Computed values

InVN2Cl2 [Cm] (-3% biaxial strain in the (100) plane) was studied in LDA, where its strain energy equals 13.73 meV per atom and its avg. in-plane stress (+ = tension) equals -4.485 GPa. Fe6GaBi [P-6m2] (spin-unpolarized) was studied in PBEsol, where its a equals 5.235 Å, its cell parameter along the c axis equals 4.052 Å, its density ρ equals 10.60 g cm⁻³ and its avg. NN distance rNN equals 2.441 Å. Within GFN1-xTB (tight binding), 2H-GaAs (uniaxial [1-100] strain of -2.4%) (remark: without LO-TO splitting) is found to have a highest optical phonon frequency at Γ of 226 cm-1. Measurements on GaAs (P63mc) find a highest zone-centre phonon of 267 cm⁻¹ (nanostructure, Raman scattering at room temperature). Within PBE, CsRbAu2 [P4/mmm] is found to have an E_f of -0.30 eV/atom. Within SCAN, WMoTe4 [Cm] (+2% (100) biaxial strain, out-of-plane dimension fixed) is found to have a calculated VBM–CBM gap of 0.84 eV. Within PBE, GeSi2C3 [P3m1] (on the lattice of PbSi2C3) is found to have a stiffness matrix element C33 of 258.3 GPa and a stiffness matrix element C44 of 118.4 GPa. Pb4C3Ge [P3m1] was studied in optB88-vdW, where its E_f equals 1.23 eV/atom. Within LDA (VWN), LuAgPF [R3m] is found to have a calculated smallest valence-to-conduction band gap at the same k-point of 0.613 eV. Within r2SCAN, SnZnO2 [C2/m] is found to have an average of the 6 shortest interatomic distances from the Sn site of 2.579 Å. Within PBE, Pb2NbZrO6 [P4/mmm] (at the lattice parameters of Pb2NbTiO6) is found to have an avg. NN distance rNN of 2.167 Å and an average of the 6 shortest interatomic distances from the Zr site of 2.030 Å. Ge3Si3N8 [P-6] was studied in PBEsol, where its average volume per atom equals 11.4 A^3/atom. CdZnS2 [P3m1] (biaxial ε∥ = -4.5%, (0001) plane) was studied in r2SCAN, where its average volume per atom equals 21.1 A^3/atom. Within PBE, Cd2SeTe [P3m1] (+3% biaxial strain in the (0001) plane) is found to have an a of 4.668 Å, a cell parameter along the c axis of 7.248 Å, a density ρ of 5.237 g cm⁻³, an avg. NN distance rNN of 2.760 Å, a minimum first-shell distance around Cd of 2.694 Å and a largest Cd–ligand distance in the first coordination shell of 2.875 Å. Within PBE, SnSi2O6 [C2] is found to have a calculated VBM–CBM gap of 3.42 eV. NaCuZnTe2 [P-4m2] was studied in PBEsol, where its average volume per atom equals 24.9 A^3/atom. Hf2NbVO8 [Cmm2] (uniaxial [100] strain of -2%) was studied in PBEsol, where its average volume per atom equals 11.4 A^3/atom. Within PBEsol, a sheet of Mo2S3Se (+1.5% uniaxial strain along a shortest lattice vector) is found to have a calculated VBM–CBM gap of 1.65 eV. Al3B5N8 [Pmm2] (at 1 gigapascals) was studied in rev-vdW-DF2, where its calculated VBM–CBM gap equals 2.76 eV. Within PBE, MoRu3 [Pm-3m] is found to have a D(E) averaged from about 0.2 eV below to about 0.2 eV above EF of 0.943 states/eV per atom, a Fermi velocity averaged over the Fermi surface of 4.870 10⁵ m/s, a VRH shear modulus G of 160.7 GPa, a VRH Young's modulus of 409.0 GPa, a stiffness matrix element C11 of 434.6 GPa and a stiffness matrix element C12 of 232.8 GPa. La2YLuO6 [P3m1] (uniaxial [11-20] strain of +0.5%) was studied in PBE, where its a equals 3.787 Å, its cell parameter along the c axis equals 11.94 Å, its density ρ equals 7.112 g cm⁻³, its avg. NN distance rNN equals 2.331 Å, its minimum first-shell distance around La equals 2.303 Å and its largest La–ligand distance in the first coordination shell equals 2.742 Å. Within r2SCAN, rutile SnO2 [P42/mnm] is found to have a minimum optical phonon frequency ω_min at the Γ point (imaginary modes negative) of 118.4 cm-1. Within CHGNet 0.3.0+D3(BJ) (machine-learned potential), anatase TiO2 (biaxial ε∥ = +1.5%, (001) plane) is found to have a strain energy of 4.077 meV per atom and an avg. in-plane stress (+ = tension) of 3.704 GPa. ScZnInO4 [R3m] was studied in PBEsol, where its E_f equals -2.23 eV/atom. zinc blende CdSe (biaxial ε∥ = +0.75%, (111) plane) was studied in PBE+D4, where its average volume per atom equals 29.1 A^3/atom. When unstrained CdSe (P63mc) is measured, the volume is 28.05 Å³/atom (diffraction). BaPbTi2O6 [Pmm2] was studied in MACE-MPA-0 (machine-learned potential) (remark: doubtful: it relaxed to a cell whose proportions differ from the given one's by over 8%), where its average volume per atom equals 13.9 A^3/atom. Within PBE, MgMnSe2 [Cm] (at the lattice parameters of MgMnS2) is found to have a total magnetic moment per atom of 1.21 μB/atom. Within rev-vdW-DF2, PbMgSe2 [P3m1] is found to have an average volume per atom of 27.3 A^3/atom. Within PBE, NaLiVNbS6 [R3] is found to have an E_f of -0.91 eV/atom. Within PET-OMAD-S (machine-learned potential), InBiTe [P3m1] is found to have a minimum optical phonon frequency ω_min at the Γ point (imaginary modes negative) of 22.70 cm-1. InAuCuSn [P3m1] was studied in r2SCAN, where its D(E) averaged from about 0.2 eV below to about 0.2 eV above EF equals 0.305 states/eV per atom and its Fermi velocity averaged over the Fermi surface equals 11.27 10⁵ m/s. Within PET-MAD-S 1.6 (machine-learned potential), Ta2Mo2GeSi7 [P4mm] is found to have a VRH shear modulus G of 156.7 GPa, a VRH Young's modulus of 360.4 GPa, a stiffness matrix element C11 of 312.5 GPa, a stiffness matrix element C12 of 116.4 GPa, a stiffness matrix element C13 of 65.21 GPa and a stiffness matrix element C33 of 429.8 GPa. Within rigid-ion Morse (force field), BaCaTi2O6 [P4/mmm] (biaxial ε∥ = +3%, (110) plane) is found to have a strain energy of 22.37 meV per atom and an avg. in-plane stress (+ = tension) of 9.398 GPa.